Simulation summary

crystal	space group	case	functional	remark	highest optical phonon frequency at Γ [1/cm]	experiment
2H-WS2	P63/mmc	+3% biaxial strain in the (0001) plane, other dimensions held	r2SCAN+rVV10	without LO-TO splitting	425	WS2 (P63/mmc): highest zone-centre phonon 438 cm⁻¹ (at 300 K, by infrared reflectance, on a pressed pellet)
rhombohedral La1 N5 Y4	R-3m	+1% (0001) biaxial strain	PET-MAD-S 1.6 (machine-learned potential)	without LO-TO splitting	541	-
tetragonal Al2 In1 N4 Y1	P-42m	-	GGA-PBE	without LO-TO splitting	646	-
BeO	F-43m	+1.6% biaxial strain in the (111) plane, other dimensions held	GGA-PBE	without LO-TO splitting	679	unstrained BeO (bromellite, P63mc): highest zone-centre phonon 1097 cm⁻¹ (Raman)
tetragonal scandium orthotantalate	I-4m2	lattice parameters set to YTaO4 values	GGA-PBE	without LO-TO splitting	598	-
tetragonal N2 Nb1 Ru1	I4_1/amd	-	MACE-MPA-0 (machine-learned potential)	without LO-TO splitting	438	-
CuSnO2	-	sheet, +0.8% biaxial strain in its plane	RPBE	without LO-TO splitting	482	-
boron monophosphide	-	two-dimensional (2D) nanosheet	PET-OMat-S+D3(BJ) (machine-learned potential)	without LO-TO splitting	962	-
hexagonal C2 Si1 Ti1	P6_3mc	lattice parameters set to HfSiC2 values	GGA-PBEsol	without LO-TO splitting	683	-
trigonal zirconium(IV) selenide	P-3m1	-	GFN1-xTB (tight binding)	doubtful: it relaxed to a cell whose proportions differ from the given one's by over 8%; without LO-TO splitting	187	-
rutile hafnium(IV) oxide	P4_2/mnm	-	MACE-MPA-0 (machine-learned potential)	without LO-TO splitting	749	HfO2 (P21/c): highest zone-centre phonon 773 cm⁻¹ (Raman scattering)
NaLaZr2O6	Imm2	+3.6% biaxial strain in the (001) plane	SevenNet-0 (machine-learned potential)	without LO-TO splitting	717	-